| Crystal | Space group | Case | Functional | Remark | Result | observed |
|---|---|---|---|---|---|---|
| rhombohedral Y2SH4 | R-3m | - | PBEsol | - | CBM effective mass 0.47 m0 | - |
| tetragonal Rb2NaLiTe2 | P-4m2 | - | PBEsol | - | incompressibility 19 GPa | - |
| Be2Zn2Te3Se | C2 | - | PBEsol+D3 | doubtful: it includes the strain energy of another functional's geometry | enthalpy of mixing ΔH_mix from the I-42d end members BeZnTe2 and BeZnSe2 14.64 meV/atom | - |
| Sr2ZnO3 | Immm | - | rigid-ion Morse (force field) | - | incompressibility 86 GPa | - |
| orthorhombic Ba6Sr2CaZn3 | Cmm2 | - | WC | doubtful: it includes the strain energy of another functional's geometry | E_form -0.05 eV per atom | - |
| tetragonal AgZnSbO4 | I-4 | - | PBEsol | - | incompressibility 55 GPa | - |
| α-cristobalite SiO2 | P41212 | - | DD-PBE0 | - | calculated E_g (direct) 10.16 eV | SiO2 (P42/mnm): optical gap 8.75 eV (single crystal, 290 K, optical absorption threshold) |
| MgZnSe2 | P3m1 | at 1.5 GPa | PET-MAD-S 1.6 (machine-learned potential) | - | directionally averaged lattice thermal conductivity κ_L at room temperature 15.43 W/m-K; κ_L perpendicular to c at room temperature 16.16 W/m-K; lattice thermal conductivity in the c direction at room temperature 13.97 W/m-K; isotropic average of the lattice thermal conductivity tensor at room temperature in the absence of isotopic disorder 16.57 W/m-K | - |